DFT results

With r2SCAN, we obtain for In2GaP2As in P3m1, No. 156 (using the In2GaP2Sb cell parameters) a shear modulus (Hill average) of 35.14 GPa, a Young's modulus (Hill average) of 85.11 GPa, an elastic constant C11 of 102.0 GPa, an elastic constant C12 of 26.75 GPa and an elastic constant C13 of 19.53 GPa.

With PET-MAD-S 1.6 (machine-learned potential), we obtain for Ge5C3 in Pmm2, No. 25 a volume of 14.1 Å³ per atom.

With PBEsol, we obtain for Al2GaP3 in Imm2, No. 44 a volume of 20.4 Å³ per atom.

With vdW-DF, we obtain for Hf4ZrN5 in I4/mmm, No. 139 a density of states within about 0.2 eV of the Fermi level of 0.325 states/eV per atom.

With PBE, we obtain for cubic double perovskite Ba2BiTaO6 a hole mass (harmonic mean over directions) of 0.373 m_e.

With r²SCAN+D3(BJ)-ATM+SOC, we obtain for CuPTe2 in R-3m, No. 166 (remark: doubtful) a mean Fermi velocity of 9.128 10⁵ m/s.

With PET-OMat-S (machine-learned potential), we obtain for CuPt-type InGaP2 (+1% axial strain in the [0001] direction) a volume of 23.8 Å³ per atom.

With r2SCAN, we obtain for NaBiTe2 in P4/mmm (remark: doubtful) a mean Fermi velocity of 3.329 10⁵ m/s.

With PBEsol, we obtain for Sc2GaN3 in I4/mmm, No. 139 (-1.2% axial strain in the [001] direction) a lattice constant a of 3.137 Å, a lattice constant c of 12.99 Å, a density of 5.236 g/cm³, a mean distance to the nearest neighbour of 2.126 Å, a shortest distance from N to its first shell of neighbours of 2.124 Å and a longest distance from N to its first shell of neighbours of 2.246 Å.

With PBE, we obtain for a 2D sheet of GaSbTe3 a density of states within about 0.2 eV of the Fermi level of 0.373 states/eV per atom.

With HSE06, we obtain for SnSiO4 in C2, No. 5 a theoretical band gap of 4.90 eV.

With PBE, we obtain for RuIrCo in Imm2 a longest distance from Co to its first shell of neighbours of 2.676 Å.

Calculations on Hf2ZrS6 in P-3m1, No. 164 (-2.25% biaxial strain parallel to (0001), zero out-of-plane strain) with PBE+D3(BJ) yield a theoretical smallest direct gap of 1.487 eV.

With LDA, we obtain for Cd2MnTe3 in Cm, No. 8 (+2% axial strain in the [010] direction) (remark: doubtful) a hole mass (harmonic mean over directions) of 0.835 m_e.

With LDA, we obtain for Sn3SSeTe in P3m1 a volume of 26.1 Å³ per atom.

Calculations on ilmenite-type ZnSnO3 in R-3 (+3% biaxial strain in the (0001) plane) with PBE yield a theoretical smallest direct gap of 1.131 eV. Experiment gives unstrained ZnSnO3 (R-3) an optical gap of 3.7 eV (at an unstated temperature, by optical absorption).